Simulation summary

Formula, Space group, Case, Method, Volume per atom [Å³ per atom], experimental value
ThGeO4, I41/a, +1.5% biaxial strain in the (001) plane, DFT (r2SCAN), 13, unstrained ThGeO4 (I41/amd): volume 14.24 Å³/atom (diffraction)